PBEsol predicts that Rb3Ge3Br2ClI6 (space group No. 8) ((001)-plane biaxial strain: +1.5%) has a cell volume per atom of 37.3 Å^3/atom.

MACE-MPA-0 (machine-learned potential) predicts that V2TiMoO8 (space group No. 8) has a cell volume per atom of 12.7 Å^3/atom.

MACE-MPA-0 (machine-learned potential) gives Sr2HfZrO6 (space group P4/mbm) a cell volume per atom of 14.2 Å^3/atom.

PBEsol predicts that Ga6AlAs7 (space group R3m) (-3% uniaxial strain along [1-100]) has a cell volume per atom of 22.4 Å^3/atom.

PET-OMAD-S+D3(BJ) (machine-learned potential) predicts that ordered Cd0.5Zn0.5Se (space group No. 115) has a cell volume per atom of 24.3 Å^3/atom.

PET-OMAD-S (machine-learned potential) predicts that CuAgAs2S2 (space group No. 31) (ε_[100] = -1%, uniaxial) has a cell volume per atom of 20.6 Å^3/atom.

Experimentally, ZrCl4 (P2/c) has a volume of 27.82 Å³/atom (diffraction). SevenNet-0+D3(BJ) (machine-learned potential) predicts that ZrCl4 (space group No. 13) has a cell volume per atom of 26.9 Å^3/atom.

PBE+U predicts that ordered Rb1.5K0.5MnF6 (space group No. 115) has a cell volume per atom of 17.8 Å^3/atom.

Experimentally, CsF (Fm-3m) has a volume of 27.11 Å³/atom (diffraction). LDA gives rock-salt CsF (space group Fm-3m) a cell volume per atom of 24.7 Å^3/atom.

MACE-MPA-0+D3(BJ) (machine-learned potential) gives ordered In0.5Ga0.5Te (space group No. 187) a cell volume per atom of 32.3 Å^3/atom.

r2SCAN gives Al4SiO8 (space group No. 12) (pressurized to 1.5 GPa) a cell volume per atom of 9.4 Å^3/atom.

PBE+D3(BJ) gives VSSe (space group No. 186) a cell volume per atom of 17.8 Å^3/atom.

MACE-MPA-0 (machine-learned potential) gives Sn2SO5 (space group C2/m) a cell volume per atom of 15.7 Å^3/atom.

PBEsol gives Ni3RuSi8 (space group No. 65) ((001)-plane biaxial strain: +1%) a cell volume per atom of 13.6 Å^3/atom.

Experiment gives unstrained AgCl (Fm-3m) a volume of 21.33 Å³/atom (diffraction). GFN1-xTB (tight binding) predicts that chlorargyrite (AgCl) ((111)-plane biaxial strain: -2%) has a cell volume per atom of 21.6 Å^3/atom.

PBEsol gives InAgAsCl (space group No. 160) a cell volume per atom of 27.3 Å^3/atom.

PBE+D3(BJ) gives Bi3SbSeTe5 (space group Pm) (-1.6% uniaxial strain along [100]) a cell volume per atom of 32.1 Å^3/atom.

SevenNet-0+D3(BJ) (machine-learned potential) gives W2Mo2Se7Te (space group P3m1) (+2% biaxial strain in the (0001) plane) a cell volume per atom of 21.2 Å^3/atom.

SevenNet-l3i5 (machine-learned potential) predicts that PbCd2Se3 (space group Imm2) has a cell volume per atom of 33.4 Å^3/atom.

PBEsol gives BiLi3S3 (space group No. 161) a cell volume per atom of 19.1 Å^3/atom.

PBE gives La2SrP2Cl2 (space group No. 9) ((001)-plane biaxial strain: -1%) a cell volume per atom of 26.9 Å^3/atom.

PBE gives KMgLaMoO6 (space group F-43m) a cell volume per atom of 12.5 Å^3/atom.

As measured, CuI (P63mc) has a volume of 28.51 Å³/atom (diffraction). LDA predicts that wurtzite CuI has a cell volume per atom of 25.3 Å^3/atom.

SevenNet-0 (machine-learned potential) gives CoPd (space group No. 164) (remark: not the ground state) a cell volume per atom of 13.6 Å^3/atom.

Experiment gives Zr2Ag (I4/mmm) a volume of 21.08 Å³/atom (diffraction). SevenNet-0 (machine-learned potential) predicts that Zr2Ag (space group I4/mmm) has a cell volume per atom of 21.6 Å^3/atom.

PBE gives AgCo (space group No. 187) (ε_[11-20] = -1%, uniaxial) a cell volume per atom of 14.6 Å^3/atom.

PBE predicts that Hf3P2S3 (space group No. 189) ((0001)-plane biaxial strain: +0.5%) has a cell volume per atom of 19.7 Å^3/atom.

PBEsol predicts that ordered Mg0.25Cd0.25Zn0.5S (space group No. 6) has a cell volume per atom of 21.4 Å^3/atom.

PET-MAD-S 1.6 (machine-learned potential) predicts that WBa3S6 (space group No. 225) has a cell volume per atom of 28.9 Å^3/atom.

PBEsol gives SnPtAgLi (space group No. 216) a cell volume per atom of 16.3 Å^3/atom.

PBE gives Mo2Ga (space group P63/mmc) a cell volume per atom of 15.4 Å^3/atom.

As measured, unstrained MgCo6P4 (P-6m2) has a volume of 11.62 Å³/atom (diffraction). LAK gives MgCo6P4 (space group P-6m2) (+1% uniaxial strain along [0001]) a cell volume per atom of 11.4 Å^3/atom.